Simulation summary

crystal & symmetry & functional & bandgap (r2SCAN, SOC not included) [eV] & experimental value \\
\hline
strontium tetrafluoroborate & C2/m & r2SCAN & 9.23 & - \\
SrSiH$_6$ & R$\bar{3}$m & r2SCAN & 2.43 & - \\
Ba$_{11}$Nb$_6$S$_{28}$ & P1 & r2SCAN & 0.79 & - \\
C$_{12}$H$_8$ClNO$_2$S$_2$ & P$\bar{1}$ & r2SCAN & 1.68 & - \\
Na$_3$I$_2$Cl & Immm & r2SCAN & 4.33 & - \\
K3NaP2O7 & C2221 & r2SCAN & 5.32 & - \\
MgCdS$_2$ & C2/m & r2SCAN & 1.51 & - \\
Ba$_3$MgSb$_2$O$_9$ & P$\bar{3}$m1 & r2SCAN & 1.50 & - \\
K$_3$NbO(PO$_4$)$_2$ & P2$_1$/c & r2SCAN & 3.50 & - \\
C$_{12}$H$_{16}$N$_2$ & P2$_1$/c & r2SCAN & 5.86 & - \\
CsBiIn2Cl6 & R3 & r2SCAN & 3.03 & - \\
MgZnZrO4 & Imma & r2SCAN & 3.76 & - \\
KNaHfCl$_6$ & P$\bar{3}$1c & r2SCAN & 4.82 & - \\
Li4IBrCl2 & Pmn21 & r2SCAN & 5.41 & - \\
RbMgCd$_3$Sb$_3$ & Pmm2 & r2SCAN & 0.27 & - \\
sulvanite-type copper tantalum sulfide & - & r2SCAN & 2.09 & optical gap 2.7 eV (at an unstated temperature, by optical absorption) \\